HSE06 gives MgNb2O4 (Pnnm) a magnetic moment of 0.00 μB per atom.

r2SCAN gives AlTaO4 (C2/m) a highest vibration at Γ, without the longitudinal shift of 954 cm⁻¹, a scattering efficiency of the strongest Raman line between 120 and 400 cm⁻¹ of 30.5 10⁻⁹ per cm and steradian, a share of the strongest Raman line between 120 and 400 cm⁻¹ in the spectrum's area of 6 % and a scattering efficiency of all the Raman lines between 120 and 400 cm⁻¹, longitudinal ones aside of 106.6 10⁻⁹ per cm and steradian.

Boltzmann equation in r2SCAN+U predicts that CsCuO (I4/mmm) (temperature: 300) has a mean lattice thermal conductivity in r2SCAN+U at 300 K of 1.24 W/(m K), a lattice thermal conductivity in its worst direction at 300 K by the Boltzmann equation in r2SCAN+U of 1.20 W/(m K), a ratio of the best direction's lattice thermal conductivity to the worst's at 300 K by the Boltzmann equation in r2SCAN+U of 1.10, a mean width of the phonons, as a share of their frequency, at 300 K by the Boltzmann equation in r2SCAN+U of 4.30 % and a share of the lattice thermal conductivity that is tunnelling between modes at 300 K by the Boltzmann equation in r2SCAN+U of 11.88 %.

r2SCAN+rVV10 predicts that Bi2SbAsO8 (P-1) has a formation energy of -1.48 eV per atom.

r2SCAN+rVV10 predicts that Cs2LiNi3RhTe6 (R-3m) has a volume of 27.5 Å³ per atom.

r2SCAN gives BaMnF6 (R-3m) (remark: the magnetic order is undecided) a largest atomic moment of 2.43 μB, a magnetisation of 0.00 T and a lead of parallel spins over the best other order of 0.0 meV per magnetic atom.

HSE06 gives MnPdPt2O6 (Cmmm) (temperature: 300) (remark: without scattering by spins) a lattice thermal conductivity in its best direction at 300 K by the Boltzmann equation in HSE06 of 44.02 W/(m K), a mean lattice thermal conductivity with one isotope of each element at 300 K by the Boltzmann equation in HSE06 of 32.04 W/(m K), a lattice thermal conductivity along a at 300 K by the Boltzmann equation in HSE06 of 29.63 W/(m K), a lattice thermal conductivity along b at 300 K by the Boltzmann equation in HSE06 of 20.54 W/(m K) and a lattice thermal conductivity along c at 300 K by the Boltzmann equation in HSE06 of 44.02 W/(m K).

HSE06 predicts that CuAl2Si2As5 (P1) has a calculated band gap of 1.40 eV.

Boltzmann equation in r2SCAN gives Si5As2 (C2/m) (temperature: 300) a mean lattice thermal conductivity at 300 K by the Boltzmann equation in r2SCAN of 32.16 W/(m K), a lattice thermal conductivity in r2SCAN at 300 K in the worst direction of 17.5 W/(m K), a ratio of the lattice thermal conductivity in r2SCAN at 300 K in the best direction to that in the worst of 3.2, a mean width of the phonons, as a share of their frequency, in r2SCAN at 300 K of 0.4 % and a share of the lattice thermal conductivity that is tunnelling between modes at 300 K by the Boltzmann equation in r2SCAN of 0.00 %.

r2SCAN gives Ca5Al2Sb6 (Pbam) a density of 4.29 g/cm³, an energy above competing phases of -17 meV/atom and a cohesive energy of 3.48 eV/atom. In the lab, it shows a density of 4.26 g/cm³ (Ca5Ga2As6 type, single crystal, directly measured density, not X-ray).

phonons alone in r2SCAN, at 300 K predicts that Sc4AlB6 (Cmmm) (spin-orbit: if heavy) has a phonon-limited resistivity at 300 K in r2SCAN, with any correction for spin-orbit coupling of 22.44 μΩ cm and a mean free path of electrons at 300 K in r2SCAN, with any correction for spin-orbit coupling of 8.6 nm.

r2SCAN+rVV10 predicts that PbYBiZrO6 (P4bm) has a formation energy of -2.68 eV per atom.

r2SCAN+U predicts that Na4NiO3 (Cc) (remark: the magnetic order is undecided) has a magnetic moment of 0.25 μB per atom.

HSE06 predicts that cubic La2O3 (Ia-3) has a volume of 18.3 Å³ per atom. Experimentally, La2O3 (Ia-3) has a volume of 18.62 Å³/atom (diffraction).

r2SCAN predicts that Cs2Hf6O13 (C2/m) has a calculated band gap of 5.02 eV.

r2SCAN predicts that the AgNbO3(0 1 0) surface (Pmc2_1) has a surface energy of 0.77 J/m².

r2SCAN gives Ti2NbSi (Cmcm) a phonon-limited resistivity at 300 K of 41.1 μΩ cm.

an optimally tuned hybrid (PBE-based, with a spin-orbit correction) gives CdZn3Te4 (I-42m) a calculated excess of the least direct gap over the band gap, by the optimally tuned hybrid of 0.00 eV.

r2SCAN+rVV10 predicts that NaCl-type HgTe has a formation energy of -0.07 eV per atom. In the lab, HgTe (F-43m) shows a formation enthalpy of -33.89 kJ/mol.

r2SCAN+rVV10 predicts that the Nd2BiTe4(0 1 0) surface (Imma) has a surface energy of 0.45 J/m².

r2SCAN predicts that Y2Ag6O2Br7Cl (P4mm) has a density of 5.88 g/cm³, an energy above competing phases of 32 meV/atom and a cohesive energy of 3.70 eV/atom.

r2SCAN gives the Cs4MgBi2(2 1 1) surface (I4/mcm) a surface energy of 0.06 J/m².

r2SCAN+rVV10 gives SrZnSb2 (Pnma) a density of 5.97 g/cm³, an energy above competing phases of -13 meV/atom, a cohesive energy of 3.00 eV/atom and a states at Fermi level of 0.05 per eV per atom.

Boltzmann equation in r2SCAN, with O's mass set to 8 gives GeRuO4 (Cmmm) (temperature: 300, mass of: O, mass: 8.0) a mean width of the phonons, as a share of their frequency, at 300 K by the Boltzmann equation in r2SCAN, with one element's mass changed of 0.62 %, a share of the lattice thermal conductivity that is tunnelling between modes at 300 K by the Boltzmann equation in r2SCAN, with one element's mass changed of 0.20 %, a share of the heat-carrying phonons' scattering that is by four-phonon collisions at 300 K by the Boltzmann equation in r2SCAN, with one element's mass changed of 2.8 % and a free path beyond which half of the heat is carried at 300 K by the Boltzmann equation in r2SCAN, with one element's mass changed of 121.4 nm.

r2SCAN gives SmLu2Bi3 (P-3m1) a phonon-limited resistivity at 300 K of 25.7 μΩ cm.

r2SCAN+U+rVV10 predicts that V2O5 (P2_1/m) (no spin) has a bulk modulus of 54 GPa. Experimentally, V2O5 (Pmmn) has a bulk modulus of 50 GPa.

Boltzmann equation in PET-MAD, on a structure that the potential relaxed and DFT didn't gives Rb6BaPb8O12 (R3) (temperature: 300) a mean lattice thermal conductivity at 300 K by the Boltzmann equation in a learned potential of 0.60 W/(m K), a lattice thermal conductivity in its best direction at 300 K by the Boltzmann equation in a learned potential of 0.61 W/(m K), a lattice thermal conductivity in its worst direction at 300 K by the Boltzmann equation in a learned potential of 0.58 W/(m K), a ratio of the best direction's lattice thermal conductivity to the worst's at 300 K by the Boltzmann equation in a learned potential of 1.06, a mean lattice thermal conductivity with one isotope of each element at 300 K by the Boltzmann equation in a learned potential of 0.60 W/(m K) and a mean width of the phonons, as a share of their frequency, at 300 K by the Boltzmann equation in a learned potential of 7.30 %.

Boltzmann equation in PET-MAD, on a structure that the potential relaxed and DFT didn't gives Y2O2S (P-3m1) (temperature: 300, grain: 20) a mean lattice thermal conductivity in grains of 20 nm at 300 K by the Boltzmann equation in a learned potential of 5.10 W/(m K).

r2SCAN predicts that Pd2B2O5 (Pmma) has a magnetic moment of 0.00 μB per atom.

r2SCAN gives the (010) surface of SnGe3B12 (Imm2) a surface energy of 1.59 J/m².

r2SCAN gives the (11-20) surface of Cr4Ga (R-3m) a surface energy of 2.14 J/m².

Boltzmann equation in PET-MAD, on a structure that the potential relaxed and DFT didn't predicts that Zn2Mo3O8 (P63mc) (temperature: 300) has a mean lattice thermal conductivity at 300 K by the Boltzmann equation in a learned potential of 9.31 W/(m K), a lattice thermal conductivity in its best direction at 300 K by the Boltzmann equation in a learned potential of 10.86 W/(m K), a lattice thermal conductivity in its worst direction at 300 K by the Boltzmann equation in a learned potential of 6.23 W/(m K), a ratio of the best direction's lattice thermal conductivity to the worst's at 300 K by the Boltzmann equation in a learned potential of 1.74, a mean lattice thermal conductivity with one isotope of each element at 300 K by the Boltzmann equation in a learned potential of 9.57 W/(m K) and a mean width of the phonons, as a share of their frequency, at 300 K by the Boltzmann equation in a learned potential of 1.41 %.